Calculated properties

With r²SCAN, we obtain for trigonal K3LuV2O8 (P-3m1) a volume of 15.9 Å³/atom. In the lab, it shows a volume of 16.07 Å³/atom (293 K, diffraction).

Calculations on cubic MgIn2Br4 (Fd-3m) with r²SCAN yield a theoretical minimum direct band gap of 2.68 eV.

Calculations on Pt2In3Al (I-42d) with PBEsol yield a density of 10.11 g/cm3 and a Fermi-level density of states of 0.43 per eV per atom.

Calculations on orthorhombic TiSi (Cmcm) with r²SCAN yield a density of 4.28 g/cm3, an E_hull (compound itself excluded from the hull) of -40 meV per atom, a cohesive energy of 5.47 eV atom⁻¹ and a Fermi-level density of states of 0.31 per eV per atom. When TiSi (FeB type, Pnma) is measured, the density is 4.34 g/cm³.

With r²SCAN, we obtain for orthorhombic LiAlS2 (Pmc2_1) a density of 2.06 g/cm3 and an E_hull (compound itself excluded from the hull) of 10 meV per atom.

With r²SCAN, we obtain for orthorhombic Na3PtH3Cl (Pmmm) a formation energy of -0.80 eV atom⁻¹.

Calculations on monoclinic AlRhO3 (C2/m) with r²SCAN yield a formation energy of -2.03 eV atom⁻¹.

Calculations on tetragonal LaPt2Be2C (I4/mmm) with r²SCAN yield a formation energy of -0.66 eV atom⁻¹.